1. NbMoN (P3m1): r2SCAN meta-GGA computed bandgap 0.00 eV
2. cubic cadmium sulphide (F-43m): HSE06@PBE computed bandgap 2.02 eV; vs experiment: band gap = 2.42 eV (sphalerite, 298 K)
3. ringwoodite (magnesium orthosilicate), at p = 7.5 GPa: DFT (PBEsol) computed bandgap 5.31 eV; vs experiment: Mg2SiO4 (forsterite, Pnma) at ambient pressure: band gap = 8.4 eV (single crystal)
4. cubic strontium fluoride: r2SCAN0 computed bandgap 10.21 eV
5. SrGaGeH (P3m1): DFT (PBEsol) computed bandgap 0.37 eV
6. B1 barium sulphide, biaxially strained by -1% in the (001) plane: GW (G0W0@PBE) computed bandgap 3.51 eV; vs experiment: unstrained BaS (rock salt, Fm-3m): band gap = 3.8 eV
7. brucite MgH2O2, biaxially strained by +2% in the (0001) plane: GW (G0W0@LDA) computed bandgap 7.40 eV
8. 2H-CuScO2 (P63/mmc): DFT (PBE) computed bandgap 2.39 eV; vs experiment: CuScO2 (phase not stated): band gap = 3.5 eV
9. L12 Pt3Sn: SCAN computed bandgap 0.00 eV
10. cubic aluminium phosphide, biaxially strained by -4.5% in the (001) plane: HSE06 hybrid DFT computed bandgap 1.88 eV; vs experiment: unstrained AlP (zincblende, F-43m): band gap = 2.45 eV (298 K, indirect)
11. Mg2Si (Fm-3m): PBE0 computed bandgap 1.18 eV; vs experiment: band gap = 0.77 eV (extrapolated to 0 K)
12. boron subphosphide (R-3m), (0001) plane strained biaxially by +2.4%, remaining dimensions unchanged: WC computed bandgap 2.33 eV; vs experiment: unstrained B6P (rhombohedral, R-3m): band gap = 3.4 eV (298 K, indirect)